PdPt4Te [Cm]
functional: PBEsol
volume: 16.2 Å³ per atom

Li2TlAsS4 [#121]
functional: MS-PBEl
volume: 23.6 Å³ per atom

Pb2Sn4S3Se3 [#164]
functional: r²SCAN
volume: 26.5 Å³ per atom

Sr2CaAu [#62]
functional: r²SCAN
volume: 38.5 Å³ per atom

SrBiO3 [R-3]
functional: MACE-MPA-0 (machine-learned potential)
volume: 16.2 Å³ per atom
lab value: SrBiO3 (P21/c): volume 15.38 Å³/atom (diffraction)

HgZnSe2 [Pmn21]
functional: HSE06
volume: 26.1 Å³ per atom

KMnO4 [#62]
functional: HSE06
volume: 16.8 Å³ per atom
lab value: volume 16.20 Å³/atom (diffraction)

Sr2Ni2SnGe3 [#8]
functional: SevenNet-0 (machine-learned potential)
volume: 21.4 Å³ per atom